Calculated properties

## Mg3NF3 (Pm-3m)
a hybrid's calculation of manganese's light (HSE06 ΔSCF on r2SCAN+U's structure, scaled to measurement) results
Mn²⁺ photoluminescence (PL) energy: 1.811 eV

## Ca2CrO4 (Pbca), (010)-oriented surface
r2SCAN+U results
γ_surf: 0.94 J/m2